First-principles data

Formula; Space group; Case; Functional; Remark; Result; experiment
MgZrIn intermetallic; P4/nmm; -; HSE06; without LO-TO splitting; highest optical phonon frequency at Γ 215 cm-1; -
In3Y4BN8; P3m1; -; HSE06; -; computed Eg 0.95 eV; -
Ga2TeSe2; P1; +1.2% biaxial strain in the (001) plane; SevenNet-l3i5+D3(BJ) (machine-learned potential); -; "strain energy 1.786 meV atom⁻¹; mean biaxial stress (tension positive) 0.865 GPa"; -
C40 TiSi2; P6222; at 4.5 GPa; WC; -; computed Eg 0.00 eV; TiSi2 (Fddd) at ambient pressure: band gap = 0 eV (a metal, no gap)
scandium silver sulfide Sc5AgS8; F-43m; (111) in-plane biaxial strain of +0.5%; HSE06; -; "computed min. direct gap 2.439 eV; strain energy 0.319 meV atom⁻¹; mean biaxial stress (tension positive) 0.577 GPa"; -
lanthanum copper zirconium sulfide La3CuZrS7; P63; -; PBEsol; -; electron effective mass m* 0.76 m_e; -
magnesium gallium sulfide Mg2Ga2S5; P-3m1; under biaxial strain of +2% in the (0001) plane, other dimensions fixed; BEEF-vdW; -; computed min. direct gap 1.061 eV; -
CdHg2ZnTe4; I-4; -; PBEsol; -; "cell parameter a 6.392 angstrom; cell parameter along the c axis 12.80 angstrom; mass per unit volume 6.919 g/cm^3; mean NN distance 2.705 angstrom"; -